Calculated properties

r2SCAN meta-GGA run on hexagonal LiCaSn (P-6m2, hexagonal) finished: lattice constant a = 4.900 Å, lattice constant c = 10.84 Å, density = 3.664 g/cm³, mean distance to the nearest neighbour = 2.979 Å
DFT (PBEsol) run on monoclinic PtPd2NiSi4 (Pm, monoclinic) finished: lattice constant a = 8.020 Å, lattice constant b = 3.487 Å, lattice constant c = 8.039 Å, density = 8.586 g/cm³, mean distance to the nearest neighbour = 2.374 Å, β of the conventional cell = 95.01 °
DFT (PBE) run on monoclinic TiTa2Ge2Si4 (C2, monoclinic) finished: lattice constant a = 4.842 Å, lattice constant b = 8.410 Å, lattice constant c = 6.679 Å, density = 8.150 g/cm³, mean distance to the nearest neighbour = 2.595 Å, β of the conventional cell = 90.11 °
DFT-LDA run on face-centered cubic Pt finished: lattice constant a = 3.902 Å, density = 21.81 g/cm³, mean distance to the nearest neighbour = 2.759 Å, shortest distance from Pt to its first shell of neighbours = 2.759 Å, longest distance from Pt to its first shell of neighbours = 2.759 Å; vs measured: a = 3.924 Å (fcc), density = 21.4 g/cm³ (cubic)
DFT (PBE) run on orthorhombic ordered Hf0.5Ti0.5Si2 (F222, orthorhombic), P = 7.5 GPa finished: lattice constant a = 4.861 Å, lattice constant b = 8.300 Å, lattice constant c = 8.674 Å, density = 6.428 g/cm³, mean distance to the nearest neighbour = 2.565 Å, shortest distance from Ti to its first shell of neighbours = 2.595 Å
r2SCAN meta-GGA run on cubic AlN (Fm-3m, cubic) finished: lattice constant a = 4.034 Å, density = 4.148 g/cm³, mean distance to the nearest neighbour = 2.017 Å; vs measured: a = 4.045 Å (powder); AlN (point group 6mm, P63mc): density = 3.26 g/cm³
DFT (PBE) run on CaVS3 (P4mm), no spin finished: lattice constant a = 4.509 Å, lattice constant c = 5.569 Å, density = 2.745 g/cm³, mean distance to the nearest neighbour = 2.351 Å
PBE+U run on tetragonal GdRh4Sn2Ge4 (I-42m, tetragonal) finished: lattice constant a = 6.909 Å, lattice constant c = 8.846 Å
DFT (PBE) run on hexagonal Zn2In2O5 (P6_3/mmc, hexagonal) finished: lattice constant a = 3.477 Å, lattice constant c = 23.16 Å, density = 6.030 g/cm³, mean distance to the nearest neighbour = 2.043 Å; vs measured: a = 3.376, c = 23.15 Å ((1,2)-type)
PBE+U run on Li2Gd2SiGe (Pmmn) finished: lattice constant a = 4.435 Å, lattice constant b = 14.47 Å, lattice constant c = 7.676 Å
DFT (PBE) run on monoclinic MnFe5Sn2Ge2 (Cm, monoclinic) finished: lattice constant a = 8.991 Å, lattice constant b = 5.165 Å, lattice constant c = 7.075 Å, density = 7.978 g/cm³, mean distance to the nearest neighbour = 2.539 Å, β of the conventional cell = 114.7 °
DFT (PBEsol) run on CoCu (P63/mmc), +0.5% biaxial strain in the (0001) plane finished: lattice constant a = 2.475 Å, lattice constant c = 8.312 Å, density = 9.223 g/cm³, mean distance to the nearest neighbour = 2.475 Å, shortest distance from Cu to its first shell of neighbours = 2.475 Å, longest distance from Cu to its first shell of neighbours = 2.522 Å
PBE+U run on monoclinic FeCoNb2O8 (Cm, monoclinic) finished: lattice constant a = 9.087 Å, lattice constant b = 6.690 Å, lattice constant c = 6.149 Å, β of the conventional cell = 132.5 °
rVV10 run on GaB3N2As2 (Pmm2), at 2 GPa finished: lattice constant a = 3.174 Å, lattice constant b = 6.368 Å, lattice constant c = 5.516 Å, density = 4.171 g/cm³, mean distance to the nearest neighbour = 1.639 Å, shortest distance from As to its first shell of neighbours = 1.891 Å
DFT (PBE) run on monoclinic ordered Cu2Sn0.5Si0.5O4 (P2/m, monoclinic), biaxial ε∥ = +3%, (001) plane finished: lattice constant a = 5.336 Å, lattice constant b = 3.022 Å, lattice constant c = 9.705 Å, density = 5.651 g/cm³, mean distance to the nearest neighbour = 1.903 Å, shortest distance from Sn to its first shell of neighbours = 2.064 Å
DFT (PBEsol) run on trigonal ScCu2GaO4 (P-3m1, trigonal) finished: lattice constant a = 3.092 Å, lattice constant c = 11.39 Å, density = 5.383 g/cm³, mean distance to the nearest neighbour = 1.884 Å, shortest distance from O to its first shell of neighbours = 1.820 Å, longest distance from O to its first shell of neighbours = 2.032 Å